Calculated properties

LuBO3 in #63 | r²SCAN | energy of formation -3.28 eV/atom
TlSr(CO3)F in #187 | r²SCAN | theoretical least direct gap 4.53 eV
BaRhSi in #62 | r²SCAN | energy of formation -0.73 eV/atom
LiAlO2 in #186 | r²SCAN | volume 8.1 Å³/atom; vs measured: LiAlO2 (P41212): volume = 10.43 Å³/atom (345 K, diffraction)
RhSCl in #216 | G0W0 from r2SCAN | least direct gap by G0W0 from r2SCAN 2.05 eV | excess of the least direct gap over the band gap by G0W0 from r2SCAN 0.00 eV
BiCdO2Cl in #11 | r2SCAN+D4 | density-of-states mass of the electrons 0.73 mₑ | electrons' least distance to the next band, among the states near their edge 0.83 eV | electron mass in the lightest direction 0.46 mₑ | electron mass in the heaviest direction 1.01 mₑ | electrons' distance to the next band at their edge 0.99 eV | density-of-states mass of the holes 4.08 mₑ
Bi3Te2Cl5 in #143 | r2SCAN+rVV10 | density 5.24 g/cm³ | energy above competing phases 47 meV/atom | cohesive energy 2.79 eV/atom
ZnInGa3 in I4mm | r²SCAN | net moment 0.00 μB/atom
YZrSe2 in R-3m | r²SCAN | largest atomic moment 0.45 μB | magnetisation 0.00 T | size of the spin polarisation at Fermi level 0.0 % | lead of parallel spins over the best other order -8 meV per magnetic atom
antifluorite Li2Se | HSE | volume 17.8 Å³/atom; vs measured: volume = 18.05 Å³/atom (diffraction)
Na2PtH4 in #139 | r2SCAN+rVV10 | density 4.63 g/cm³ | cohesive energy 2.96 eV/atom
alpha-As2Te3 in #12 | r2SCAN+rVV10 | theoretical Kane energy of the transition across the least direct gap 2.27 eV | theoretical height of the onset of absorption above the band gap 0.13 eV
GeOsS in #31 | r²SCAN | net moment 0.00 μB/atom
Pb2InSbO6 in #146 | a calculation of effective masses (r2SCAN on HSE06's structure, without spin-orbit coupling) | hole mass in the lightest direction 1.56 mₑ | hole mass in the heaviest direction 2.97 mₑ | holes' distance to the next band at their edge 0.23 eV | electrons' least distance to the next band, among the states near their edge 3.99 eV | holes' least distance to the next band, among the states near their edge 0.06 eV
YbZnSi in #194 | r²SCAN | volume 19.4 Å³/atom
PdGa5 in #140 | r2SCAN, from the optical spectrum | plasma energy of the free electrons 5.16 eV